Computed values

crystal, space group, case, functional, remark, result, measured
Cu2MnSiSSe3, Cm, -, LMBJ, -, theoretical energy band gap 1.08 eV, -
Nb2Mn3Au, P63/mmc, -, LDA, doubtful: it includes the strain energy of another functional's geometry, formation enthalpy -0.09 eV/atom, -
WNi7, P-6m2, -, HSE06, "doubtful: a missing or small moment may come from starting with too little spin, or none", C44 66.01 GPa, -
Ba2Se3, P-1, -, PBEsol, -, Hill-averaged shear modulus GH 9.22 GPa; isotropic Young's modulus in the Voigt–Reuss–Hill (VRH) scheme 25.55 GPa; ν (Hill average) 0.386; longitudinal sound velocity vl (polycrystalline) 3.092 km/s; transverse elastic wave velocity in the polycrystal 1.332 km/s, -
Pb3Zn3S2Te4, P4mm, -, PBEsol, -, formation enthalpy -0.20 eV/atom, -
LuTl3, Pm-3m, -, r²SCAN+rVV10, -, average band velocity magnitude at EF 7.861 10⁵ m/s, -
TaTi5Co2, P-4m2, -, r2SCAN, -, mean atomic volume 14.9 A^3/atom, -
NiAl2, C2/m, "(100) biaxial strain, ε = +0.75%", r2SCAN, -, average DOS within approximately ±0.2 eV of the Fermi level 0.369 states/eV per atom; elastic strain energy 1.128 meV/atom; ⟨σ∥⟩ (tension positive) 1.948 GPa, -
W2VS4Se2, P3m1, "spin-polarized, FM", SCAN+rVV10, doubtful: it includes the strain energy of another functional's geometry, formation enthalpy -0.84 eV/atom, -
bcc Sr, -, -, PBEsol+D3, -, average DOS within approximately ±0.2 eV of the Fermi level 1.169 states/eV per atom; average band velocity magnitude at EF 2.884 10⁵ m/s, -
RbPrSe2, R-3m, at a pressure of 2 GPa, PBEsol, doubtful, average DOS within approximately ±0.2 eV of the Fermi level 2.108 states/eV per atom, -
AgC4P3, Ima2, -, rev-vdW-DF2, -, mean atomic volume 19.9 A^3/atom, -
V2Se5, Pmmn, -, r²SCAN+D3(BJ), -, theoretical energy band gap 0.33 eV, -
In2AlGa2P4As, Cm, "+2.4% uniaxial deformation along [100], cell otherwise fixed", r2SCAN, -, theoretical energy band gap 1.32 eV, -
Y4HfZr3O14, R-3m, "(0001) biaxial strain, ε = +1.5%", PET-OMat-S (machine-learned potential), -, elastic strain energy 5.402 meV/atom; ⟨σ∥⟩ (tension positive) 4.225 GPa, -
Mg2Sb2O7, C2/m, -, AK13, -, mean clamped-ion dielectric constant 3.027; orientationally averaged refractive index in the long-wavelength limit 1.740, -
MnCuSn, Pnma, -, PET-OMat-S (machine-learned potential), -, Debye temperature from elastic constants 228.7 K, -
NaCl3, R-3m, uniaxial [1-100] strain of +0.5%, PBEsol, doubtful, lattice constant a 4.378 Å, -
CsNa2As, Fm-3m, -, LDA, -, K0 24 GPa, -
Sc2CoSn, P4/mmm, -, LDA, doubtful, total magnetic moment per atom 0.00 μB per atom, -
fluorite-type LaH2, Fm-3m, -, r2SCAN, -, K0 64 GPa, "bulk modulus 66.7 GPa (at room temperature, by high-pressure x-ray diffraction)"
La3LuNi4Sn2, Amm2, -, HSE06, -, average DOS within approximately ±0.2 eV of the Fermi level 0.434 states/eV per atom, -
Hg3Mg5S7Se, P3m1, "(0001) biaxial strain, ε = +2%", rSCAN, -, me* 0.18 m₀, -
PbSi4O9, P-6c2, -, HSE06, -, theoretical direct band gap 5.106 eV, -
Mo11Cr, Cmmm, -, PET-OMat-S (machine-learned potential), -, K0 244 GPa, -
Pt2Ni3Pb4, P3m1, fixed Pt2Ni3Sn4 cell, MACE-MPA-0 (machine-learned potential), -, Hill-averaged shear modulus GH 42.28 GPa; isotropic Young's modulus in the Voigt–Reuss–Hill (VRH) scheme 116.2 GPa; C11 204.2 GPa; C12 147.9 GPa; C13 114.3 GPa; C33 225.5 GPa, -
Ba2IrPtSe6, Fm-3m, at a pressure of 2 GPa, LDA, -, average DOS within approximately ±0.2 eV of the Fermi level 1.083 states/eV per atom, -
CoPtCu6, P-6m2, -, PBEsol+DMFT, -, max. long-lived d moment (PM state) 1.536 μB; instantaneous d-shell moment (maximum over sites) 1.786 μB; QP mass enhancement 4.118, -
cubic BaSi2, -, "(001)-plane biaxial strain: +2.4%, cell clamped out of plane", PET-OMat-S (machine-learned potential), -, elastic strain energy 9.763 meV/atom; ⟨σ∥⟩ (tension positive) 2.355 GPa, -
BaMgC2N4, R-3m, -, PBEsol, -, C11 57.72 GPa; C12 48.54 GPa; C13 58.31 GPa; C33 231.5 GPa; C44 6.20 GPa, -
YCuGa, C2/m, -, SevenNet-0 (machine-learned potential), without LO-TO splitting, ω_max(Γ) 182 1/cm, -
TiO2, P63/mmc, -, SevenNet-0+D3(BJ) (machine-learned potential), -, mean atomic volume 24.6 A^3/atom, TiO2 (P42/mnm): volume 10.41 Å³/atom (diffraction)